Simulation summary

Formula	Space group	Case	Functional	Calculated band gap Eg [eV]	measured
Sc2Ge2S5	P-3m1	sheet, 2 layers	HSE03	1.3	-
B2 W0.5Mo0.5	-	-	r2SCAN+rVV10	0.0	-
ordered In0.4Ga0.6P(100)	Imm2	4.0 Å film	PBE0@PBE	3.2	In0.4Ga0.6P (alloy, F-43m): optical gap 1.85 eV (continuous film 3-3.5 nm thick on GaP(111), ion-implanted and annealed, light absorption edge extrapolation)
Hf2ZrTiO8	P-42m	-	WC	3.4	-
Mg3Au(0001)	P6_3/mmc	8.5 Å film	revPBE+D3(BJ)	0.0	-
NaYBi(100)	I4/mmm	9.6 Å film	PBE	0.0	-
Ni6As2P	P-6	-	r2SCAN	0.0	-
CdZnSSe(11-20)	P3m1	8.1 Å film	PBE0@PBE	3.7	Cd0.5Zn0.5S0.5Se0.5 (wurtzite, P63mc): band gap 2.43 eV (film, 300 K, optical transmission)
hexagonal antiperovskite Ba3NBi(10-10)	-	13.5 Å film	PBE	0.4	-
GaS	R-3m	ultrathin sheet, 2 layers	HSE06@PBE	2.9	GaS (3-layer polytype, R-3m): band gap 2.55 eV (film, room-temperature photoluminescence)
Hf2ZrS3Se3	Cm	ultrathin sheet, 1 layer	PBE+D3(BJ)	0.7	-
Na3LiC2O6	Cm	-	PBEsol	3.9	-
B3 AlAs(110)	-	6.0 Å film	HSE06	0.9	bulk AlAs (F-43m): band gap 2.16 eV
Ge2Si(100)	C2/m	17.8 Å film, hydrogen-capped	r2SCAN	1.0	-
RuRh(11-20)	R-3m	4.0 Å film	PW91	0.0	-
PbTe(110)	Fm-3m	9.0 Å film	PBE	0.8	bulk PbTe (rock salt, Fm-3m): band gap 0.19 eV (4 K, earlier experiment)